Computed values

WSSe (space group P-6m2), N atom occupying a Se lattice site, 1 in 8 by PBE+D3(BJ) → ΔE_sub 0.9 eV
In3GaSe2S2 (space group R3m), neutral S-on-Ga antisite, under +2.4% of biaxial strain in the (0001) plane (on the ordered crystal's own axes), 32-atom cell, from the pure elements by rev-vdW-DF2 → ΔEf 1.8 eV
(101)-oriented SrFe2As2 surface (space group I4/mmm), 3.8 Å film by MACE-MPA-0 (machine-learned potential) → E_surf 1.1 J/m2
Zn2CdHg3Te6 (space group Cm) by Stillinger-Weber (force field) → mean atomic volume 32 Å3/atom
ScBiO2Se (space group Cmcm) by DFT-LDA (remark: doubtful: it includes the strain energy of another functional's geometry) → E_form -2.1 eV atom⁻¹
(001)-oriented C49 TiSi2 surface (space group Cmcm), 3.6 Å film by DFT-LDA → work function 4.5 eV [observed: TiSi2 (Fddd): work function = 4.53 eV (photoemission in ultrahigh vacuum)]
CuPd5P2As2 (space group Fmm2) by PET-OMAD-S (machine-learned potential) → mean atomic volume 17 Å3/atom
2H-TaS2 by PET-OMat-S (machine-learned potential) (remark: doubtful: it includes the strain energy of another functional's geometry) → E_form -1.0 eV atom⁻¹ [observed: formation enthalpy = -354 kJ/mol (powder, Kubaschewski's thermochemical tables)]